compound  symmetry  system  functional  remark  result  experiment
trigonal As1 B4 N2 P1  P3m1  -  GGA-PBE  -  near-Fermi-level density of states (DOS, window half-width ≈ 0.2 eV) 0.063 states/eV per atom; arithmetic mean of the Voigt and Reuss shear moduli 134.7 GPa; Young's modulus (Voigt–Reuss–Hill average) 328.7 GPa; C11 342.7 GPa; C12 128.5 GPa; C13 62.21 GPa  -
monoclinic Co1 Mn2 Ni1 P2  P2_1/m  -  PET-OMat-S (machine-learned potential)  without LO-TO splitting  maximum zone-center phonon frequency (no LO-TO splitting) 431 cm⁻¹  -
tetragonal Mg5 S3 Te2  I-4m2  (100) surface, 8.6 Å film  GGA-PBEsol  -  electron affinity (EA) 3.19 eV  -
In3GaAl2N6  P1  C substituting for N (site 2 of 6), 1 in 12  GGA-PBEsol  doubtful: it relaxed to a cell whose proportions differ from the given one's by over 8%  substitution energy E_sub 3.73 eV  -
ZnS  Cm  neutral S-on-Zn antisite (site 5 of 5), 30-atom cell, Zn-rich  PET-MAD-S 1.6+D3(BJ) (machine-learned potential)  -  E_f 6.60 eV  -
trigonal Ge1 Se2  P-3m1  freestanding sheet, 4 layers  optB88-vdW  -  calculated VBM–CBM gap 0.00 eV  bulk Ge1 Se2 (amorphous): optical gap 2.2 eV (optical absorption)
orthorhombic C1 N2 Nb3  Amm2  (010) surface, 4.6 Å film  GGA-PBEsol  -  surface energy per unit area 3.44 J m⁻²  -
trigonal Pt1 Se1 Te1  P3m1  neutral Se-site vacancy (V_Se), 27-atom cell  GGA-PBE  -  average outward movement of the atoms coordinating the defect site 0.055 Å; largest displacement of a host atom 0.096 Å  -
tetragonal Ca2 Cl2 Cu1 O2  I4/mmm  (100) surface, 7.7 Å film  GGA-PBEsol  -  calculated VBM–CBM gap 0.00 eV  bulk Ca2 Cl2 Cu1 O2 (I4/mmm): band gap 2.0 eV (single crystal, 77 K, scanning tunnelling spectroscopy)
orthorhombic As2 Ga5 P1 Sb2  Imm2  (100) surface, 6.3 Å film  PET-MAD-S 1.6 (machine-learned potential)  -  surface energy per unit area 0.65 J m⁻²  -
3C-SiC  -  (110) surface, 4.6 Å film, hydrogen-capped  PBE0@PBE  -  electron affinity (EA) 1.86 eV  -
trigonal C1 Ge6 Sn1  P3m1  neutral Sn-site vacancy (V_Sn), 32-atom cell  GGA-PBEsol  -  average outward movement of the atoms coordinating the defect site 0.369 Å; largest displacement of a host atom 0.580 Å  -
Ir1 O4 Ti1  -  thin film exposing the (100) face, about 10 Å thick ({110} on the underlying tetragonal axes), with Se for the outermost O  r²SCAN  -  near-Fermi-level density of states (DOS, window half-width ≈ 0.2 eV) 0.526 states/eV per atom  -
AlVO4  I-4m2  (100) surface, 3.7 Å film  GGA-PBE  -  electron affinity (EA) 5.00 eV  -
rhombohedral Al2 S1 Se1  R3m  freestanding sheet, 2 layers  HSE06@PBE  doubtful  valence band maximum below the vacuum level 6.22 eV  -
monoclinic Bi2 Sb2 Se1 Te5  C2/m  -  r²SCAN+D3(BJ)  -  lattice parameter along the a axis 20.83 Å; lattice parameter b 4.292 Å; unit-cell edge length c 7.437 Å; ρ_calc 6.931 g/cm^3; mean distance to the closest neighbouring atom 3.022 Å; lattice angle β of the conventional cell 96.61 °  -
WMoS2Te2  P3m1  N substituting for S (next to 3 Mo), 1 in 8  rev-vdW-DF2  -  substitution energy E_sub 1.68 eV  -
Ti2SiGe  Pmmm  -  GGA-PBEsol  -  ΔHf -0.57 eV atom⁻¹  -
orthorhombic F4 Mn1 Ni1  Cmmm  neutral F-site vacancy (V_F) (next to 1 Mn and 2 Ni), 24-atom cell  mBJ  not the ground state; doubtful  calculated max. energy gap near EF 3.382 eV  -
orthorhombic Nb1 Si4 W1  Cmmm  (100) surface, 4.6 Å film  r²SCAN  -  calculated VBM–CBM gap 0.00 eV  -
Li3InCo2O6  C2/m  -  GGA-PBEsol  -  ρ_calc 5.425 g/cm^3; mean distance to the closest neighbouring atom 1.966 Å; lattice parameter along the a axis 5.075 Å; lattice parameter b 8.840 Å; unit-cell edge length c 5.032 Å; lattice angle β of the conventional cell 108.6 °  -
monoclinic Fe3 Ni2  C2/m  (001) surface, 16.5 Å film  GGA-PBE  -  calculated VBM–CBM gap 0.00 eV  -
hexagonal-diamond Ge  P63/mmc  (11-20) surface, 10.0 Å film, hydrogen-capped  GGA-PBEsol  -  film thickness t between the outermost non-hydrogen atom centers 7.922 Å; minimum pair distance r_min (H atoms omitted) 2.437 Å  -
ilmenite-type CdSnO3  -  (0001) surface, 15.0 Å film  GGA-PBEsol  -  surface energy per unit area 0.58 J m⁻²  -